Calculated properties

Hg2AgBSe4 (I-4), (001) plane strained biaxially by +0.8% by MACE-MPA-0 (machine-learned potential) -> V/N 25.2 Å³/atom
cesium potassium iodide CsK2I3 (P-3m1) by DFT (PBEsol) -> V/N 47.0 Å³/atom
tin silicide Sn3Si7 (I-4m2), -3% uniaxial deformation along [110] by SevenNet-l3i5 (machine-learned potential) -> V/N 24.3 Å³/atom
AlAu3 intermetallic (Pm-3m) by rMS-RPBEl -> V/N 16.6 Å³/atom
AlGa3PAs3 (P3m1), (0001) plane strained biaxially by +2% by DFT (r2SCAN) -> V/N 22.9 Å³/atom
lanthanum copper tin sulfide LaCuSnS3 (P2_1/m), (001) plane strained biaxially by +2% by CHGNet 0.3.0 (machine-learned potential) -> V/N 25.0 Å³/atom
CsCl-type LaIn (Pm-3m) by DFT (r2SCAN) -> V/N 31.0 Å³/atom
vanadium copper sulfide V2CuS4 (Imm2) by r²SCAN+D3(BJ)-ATM -> V/N 17.9 Å³/atom
Cd4MgTe2S3 (Cm) by BEEF-vdW -> V/N 29.9 Å³/atom
strontium zinc oxide SrZnO2 (P4/mmm) by MS-PBEl -> V/N 14.3 Å³/atom [measured: SrZnO2 (Pnma): volume = 13.90 Å³/atom (diffraction)]
B8 MgTe by DFT (PBEsol) -> V/N 25.8 Å³/atom [measured: MgTe (P63mc): volume = 32.42 Å³/atom (diffraction)]
Ba2AlTaO6 (Fm-3m) by DFT (PBEsol) -> V/N 12.5 Å³/atom